Crystal & Symmetry & System & measured & Method & Remark & Result \\
\hline
tetragonal Ga2InN3 & I4/mmm & - & - & DFT (PBEsol) & without LO-TO splitting & top optical phonon 634 cm-1 \\
tetragonal Na3BiO4 & I-42m & - & - & PET-OMat-S (machine-learned potential) & without LO-TO splitting & top optical phonon 593 cm-1 \\
Cd3HgSe4 & R-3m & - & - & AM05 & doubtful & density of states within about 0.2 eV of the Fermi level 0.410 states/eV per atom \\
low-cristobalite GaPO4 & - & +1.6% [010] uniaxial strain, lateral dimensions fixed & unstrained GaPO4 (P3121): band gap 7.1 eV & B3LYP & - & calculated band gap 6.72 eV \\
ordered Hf0.75Zr0.25Se2 & - & sheet, +6% uniaxial strain along the shortest lattice vector & - & HSE03 & - & electron affinity 4.90 eV \\
trigonal RuNbN2 & P3m1 & 3 GPa & - & DFT (PBE) & - & density of states within about 0.2 eV of the Fermi level 0.392 states/eV per atom; mean Fermi velocity 5.308 10⁵ m/s \\
cubic AlSb & - & -0.8% uniaxial deformation along [110] & unstrained AlSb (zincblende, F-43m): band gap 1.6 eV (0 K) & PBE0 & - & calculated band gap 2.39 eV \\
monoclinic RbMg4ScAs4 & P2/m & - & - & PET-OMat-S (machine-learned potential) & - & bulk modulus 47 GPa \\
monoclinic ordered W0.75Mo0.25 & P2/m & +0.75% uniaxial deformation along [100] & - & DFT (PBEsol) & - & calculated band gap 0.00 eV \\
HfSi2 & Fddd & - & - & r2SCAN meta-GGA & - & energy of formation -0.48 eV/atom \\
hexagonal MgFBr & P6_3/mmc & +2.4% [1-100] uniaxial strain, lateral dimensions fixed & - & LAK & - & mean electron mass 0.39 m_e \\
hexagonal ordered WS0.5Se1.5 & P-6m2 & - & - & r²SCAN+D3(BJ) & - & volume 19.9 Å³/atom \\
trigonal Hg6SeS2Te3 & P31m & -2.25% (10-10) biaxial strain & - & Stillinger-Weber (force field) & - & energy relative to the unstrained cell 6.668 meV/atom; mean in-plane stress, positive in tension -1.629 GPa \\
InAuAl2P4 & Pmm2 & - & - & GFN1-xTB (tight binding) & - & volume 22.6 Å³/atom \\
tetragonal ordered Ge0.5Si0.5O2 & P-42_1m & constrained to the SnSiO4 lattice & - & DFT (PBE) & - & lowest optical phonon at the zone centre (negative if imaginary) 82.33 cm⁻¹ \\
tetragonal ordered Hf0.5Zr0.5SiO4 & I-4m2 & - & - & DFT (PBE) & - & static permittivity 13.0 \\
CdHgSTe & P3m1 & +2% biaxial strain in the (0001) plane & - & PW91 & - & energy relative to the unstrained cell 5.674 meV/atom; mean in-plane stress, positive in tension 1.393 GPa \\
B2 MnZn & - & - & a = 3.07 Å (diffraction) & DFT (PBE) & - & lattice constant a 3.022 Å; density 7.237 g/cm³; mean distance to the nearest neighbour 2.617 Å; shortest distance from Zn to its first shell of neighbours 2.617 Å; longest distance from Zn to its first shell of neighbours 2.617 Å \\
tetragonal KInTe2 & I4/mcm & constrained to the TlInTe2 lattice & - & GLLB-SC & - & calculated smallest direct gap 1.992 eV \\
rhombohedral MoS2 & - & +2.25% (0001) biaxial strain & unstrained MoS2 (P63/mmc): highest zone-centre phonon 470 cm⁻¹ (300 K, infrared reflectivity) & GFN1-xTB (tight binding) & doubtful: it relaxed to a cell whose proportions differ from the given one's by over 8%; without LO-TO splitting & top optical phonon 389 cm-1 \\
Sc2InN3 & P4/mmm & +4.5% uniaxial strain along [001] & - & MACE-MPA-0 (machine-learned potential) & - & volume 12.3 Å³/atom \\
rock-salt ZrN & Fm-3m & - & shear modulus 160 GPa, Young's modulus 500 GPa (cubic), C11 471 GPa (rock salt), C12 88 GPa (rock salt) & DFT-LDA & - & density of states within about 0.2 eV of the Fermi level 0.318 states/eV per atom; mean Fermi velocity 10.56 10⁵ m/s; shear modulus (Hill average) 163.5 GPa; Young's modulus (Hill average) 411.6 GPa; elastic constant C11 616.1 GPa; elastic constant C12 117.9 GPa \\
trigonal InGaAlN3 & P3m1 & - & - & PET-MAD-S 1.6 (machine-learned potential) & - & volume 12.4 Å³/atom \\
trigonal ordered HfS0.25Se1.75 & P3m1 & - & - & rSCAN & doubtful: it includes the strain energy of another functional's geometry & energy of formation -1.59 eV/atom \\
orthorhombic FeNi2 & Cmcm & - & - & EAM (force field) & - & volume 10.5 Å³/atom \\
Ca3Ag3P2As & P-6 & - & - & DFT (PBEsol) & - & bulk modulus 78 GPa \\
chalcopyrite MgSiN2 & I-42d & +1% [001] uniaxial strain, lateral dimensions fixed & - & DFT (PBEsol) & - & mean electron mass 0.42 m_e \\
HgMg5Te6 & Cm & - & - & PET-MAD-S 1.6 (machine-learned potential) & - & volume 34.0 Å³/atom \\
pyrochlore Cd2Sb2O7 & - & - & - & DFT (PBEsol) & - & calculated smallest direct gap 0.689 eV \\
trigonal Ta3Mo3Al2C4 & P3m1 & - & - & PET-OMat-S (machine-learned potential) & - & volume 12.9 Å³/atom \\
hexagonal ThSi & P6_3/mmc & NiAs-type starting geometry & - & DFT (PBEsol) & - & longitudinal speed of sound in a polycrystal 3.763 km/s; transverse speed of sound in a polycrystal 1.796 km/s; elastic Debye temperature 199.9 K \\
trigonal ZrSnSe3Te & P3m1 & - & - & DFT-LDA & - & calculated band gap 0.00 eV \\